{"compound": "zincblende aluminium nitride", "system": "(110) slab, film 6.2 angstroms in thickness", "lab value": "AlN (P63mc): ionisation energy = 9.5 eV (air-exposed epitaxial film, unchanged after sputter and anneal, synchrotron ARUPS)", "method": "HSE06", "IP [eV]": 6.5}
{"compound": "trigonal CoAgAl", "space_group": "P3m1", "method": "PBE", "cell length a [Å]": 2.805, "lattice constant c [Å]": 6.392, "density [g/cm^3]": 7.387, "average nearest-neighbor distance [Å]": 2.548, "shortest interatomic contact [Å]": 2.436}
{"compound": "orthorhombic ditantalum pentoxide", "space_group": "Cmmm", "system": "N-for-O substitution (site 3 of 3), doped with 20% nitrogen and biaxially strained by +0.8% in the (001) plane", "lab value": "undoped Ta2O5 (Amm2): band gap = 4.0 eV (powder, diffuse reflectance)", "method": "PBE", "theoretical widest band gap in the vicinity of the Fermi level [eV]": 1.519, "theoretical HOMO-LUMO energy gap ΔE_HL [eV]": 0.000}
{"compound": "orthorhombic ordered Si0.5Ge0.5", "space_group": "Ama2", "system": "(010) slab, H-terminated 22.2 Å slab", "method": "PBEsol", "theoretical lowest direct bandgap [eV]": 0.563}
{"compound": "trigonal V2Mn", "space_group": "P-3m1", "method": "PBEsol", "N(E) within ~0.4 eV of E_F [states/eV per atom]": 0.818}
{"compound": "orthorhombic In3Al2As2Sb3", "space_group": "Imm2", "system": "(100) slab, film 8.9 angstroms in thickness", "method": "PBE+D3(BJ)", "remark": "doubtful: it includes the strain energy of another functional's geometry", "specific surface energy [J/m2]": 0.6}
{"compound": "hexagonal HfNbC2", "space_group": "P-6m2", "system": "(11-20) slab, film 4.8 angstroms in thickness", "method": "r2SCAN", "N(E) within ~0.2 eV of E_F [states/eV per atom]": 0.668}
{"compound": "trigonal Sn5Si", "space_group": "P-3m1", "system": "P-for-Sn substitution (site 4 of 5), 1/30 substitution", "method": "PBEsol", "cell length a [Å]": 4.481, "lattice constant c [Å]": 21.94, "average nearest-neighbor distance at the 4-coordinate dopant site [Å]": 2.519, "volumetric strain based on volume per atom [%]": -1.176}